Calculated properties

[r²SCAN] chalcopyrite CdGeP2 [I-42d]: lattice constant a = 5.764 Å, lattice constant c = 10.82 Å [lab value: a = 5.741, c = 10.775 Å (chalcopyrite, 298 K)]
[r²SCAN] Ti2FeSi2 [C2/m]: lattice constant a = 9.313 Å, lattice constant b = 3.771 Å, lattice constant c = 8.913 Å
[r²SCAN] MoAlNb2 [Fm-3m]: lattice constant a = 6.450 Å, density = 7.644 g/cm³, mean distance to the nearest neighbour = 2.793 Å, mean distance from Al to its 8 nearest neighbours = 2.793 Å
[HSE06] scheelite WCaO4: lattice constant a = 5.263 Å, lattice constant c = 11.40 Å, density = 6.055 g/cm³, mean distance to the nearest neighbour = 1.893 Å, shortest distance between two atoms = 1.780 Å [lab value: a = 5.243, c = 11.376 Å (scheelite, single crystal, single-crystal X-ray diffraction), density 6.1 g/cm³ (scheelite, synthetic)]
[PBEsol] MnN [I4/mmm]: lattice constant a = 2.902 Å, lattice constant c = 4.039 Å [lab value: a = 2.994, c = 4.175 Å (synchrotron powder X-ray diffraction)]
[r²SCAN] Ti2ZrHf5N4 [P1]: lattice constant a = 5.249 Å, lattice constant b = 6.147 Å, lattice constant c = 6.147 Å
[r²SCAN] WAl12 [Im-3], Ge substituting for W, 1 in 4: lattice constant a = 7.551 Å, mean distance from the doped site to its 12 nearest neighbours = 2.828 Å, change in volume per atom = 0.485 %
[PBEsol] TiS2 [I41/amd], Al_Ti center, 1-in-8 replacement: lattice constant a = 6.808 Å, lattice constant c = 9.614 Å, mean distance from the doped site to its 6 nearest neighbours = 2.408 Å, change in volume per atom = 0.423 %
[r²SCAN] RuMn4Ta [F-43m], Cu_Ru center, 1-in-4 replacement: lattice constant a = 6.627 Å, mean distance from the doped site to its 16 nearest neighbours = 2.764 Å, change in volume per atom = -0.278 %
[r²SCAN] Ba3LaRu2O9 [P63/mmc], S substituting for O (6-fold site), 1 in 18: lattice constant a = 6.049 Å, lattice constant c = 14.74 Å, mean distance from the doped site to its 2 nearest neighbours = 2.390 Å, change in volume per atom = 2.505 %
[HSE06] ZnBaP2O7 [P-1], Hg_Zn center, 1-in-4 replacement: lattice constant a = 5.430 Å, lattice constant b = 7.453 Å, lattice constant c = 7.611 Å, mean distance from the doped site to its 5 nearest neighbours = 2.309 Å, change in volume per atom = 1.340 %
[r²SCAN] CoAsO4 [Pnc2], Sn_As center, 1-in-4 replacement: lattice constant a = 4.793 Å, lattice constant b = 4.309 Å, lattice constant c = 5.321 Å, mean distance from the doped site to its 6 nearest neighbours = 2.017 Å, change in volume per atom = 4.275 %
[rVV10] ordered PdSe0.5S1.5 [P21]: lattice constant a = 5.768 Å, lattice constant b = 5.681 Å, lattice constant c = 7.484 Å, density = 5.255 g/cm³, mean distance to the nearest neighbour = 2.260 Å, β of the conventional cell = 90.64 °
[PBEsol] Ag4Si [Cc], Al_Si center, 1-in-6 replacement: lattice constant a = 7.655 Å, lattice constant b = 7.654 Å, lattice constant c = 5.717 Å, mean distance from the doped site to its 8 nearest neighbours = 2.554 Å, change in volume per atom = 0.088 %
[r²SCAN] Sn2Al4Ca3 [P31m], As_Sn center, 1-in-6 replacement: lattice constant a = 7.288 Å, lattice constant c = 4.571 Å, mean distance from the doped site to its 9 nearest neighbours = 3.029 Å, change in volume per atom = -1.741 %
[r²SCAN] ZnCd2SeTe2 [Cm], Br_Se center, 1-in-6 replacement: lattice constant a = 7.671 Å, lattice constant b = 13.55 Å, lattice constant c = 7.178 Å, mean distance from the doped site to its 4 nearest neighbours = 2.807 Å, change in volume per atom = 1.569 %
[r²SCAN] SnCaF6 [Fm-3m]: lattice constant a = 8.444 Å
[r²SCAN] SnSi10C [Pm]: lattice constant a = 6.610 Å, lattice constant b = 3.760 Å, lattice constant c = 9.292 Å
[r²SCAN] ZnCd5S5Se [R3], Te_S center (site 3 of 3), 1-in-10 replacement: lattice constant a = 7.219 Å, lattice constant c = 20.38 Å, mean distance from the doped site to its 4 nearest neighbours = 2.782 Å, change in volume per atom = 2.670 %
[PBEsol] Mn2CoB2 [Cmmm], Ni substituting for Mn, 25% Ni: lattice constant a = 2.927 Å, lattice constant b = 10.31 Å, lattice constant c = 2.845 Å, mean distance from the doped site to its 6 nearest neighbours = 2.120 Å, change in volume per atom = -0.279 %
[r²SCAN] CuFeI4 [C2], Mn substituting for Fe, 1 in 6: lattice constant a = 8.842 Å, lattice constant b = 11.44 Å, lattice constant c = 6.256 Å, mean distance from the doped site to its 4 nearest neighbours = 2.664 Å, change in volume per atom = 0.334 %
[r²SCAN] Al2PtIr2MnHf2 [P-4m2]: lattice constant a = 4.380 Å, lattice constant c = 6.381 Å, density = 14.18 g/cm³, mean distance to the nearest neighbour = 2.686 Å, mean distance from Pt to its 8 nearest neighbours = 2.752 Å
[r²SCAN] IrAsTe [Pmn21]: lattice constant a = 3.939 Å, lattice constant b = 5.067 Å, lattice constant c = 6.210 Å, density = 10.58 g/cm³, mean distance to the nearest neighbour = 2.531 Å, shortest distance between two atoms = 2.486 Å [lab value: IrAsTe (pyrite type, Pa-3): density 11.19 g/cm³ (298 K, X-ray density)]
[r²SCAN] AgSO4 [P-1]: lattice constant a = 4.717 Å, lattice constant b = 4.758 Å, lattice constant c = 8.198 Å